First-principles data

PBE+D3(BJ) run on MoReS3Te in P3m1 finished: net moment = 0.04 μB per atom
r2SCAN run on Sc2PbB2Se7 in No. 155 finished: energy of formation = -0.76 eV per atom
LDA run on CSi11 in Cm finished: calculated band gap = 0.00 eV
PBEsol run on InB2N3 in No. 156, -3.6% [0001] uniaxial strain, lateral dimensions fixed finished: mean electron mass = 0.46 electron masses
PBE run on Fe6GeAs in No. 166, at the lattice parameters of Ru6GeAs finished: net moment = 1.87 μB per atom
vdW-DF-cx run on MoP in No. 187, (10-10) biaxial strain, ε = +2% finished: calculated band gap = 0.00 eV [experimental value: unstrained MoP (P-6m2): band gap 0 eV (a metal, no gap)]
PET-OMat-S (machine-learned potential) run on WCr7N8 in P3m1 finished: lowest optical phonon at the zone centre (negative if imaginary) = -102.2 cm⁻¹
PET-OMat-S (machine-learned potential) run on FeNbSb in No. 216 finished: volume = 17.7 Å³ per atom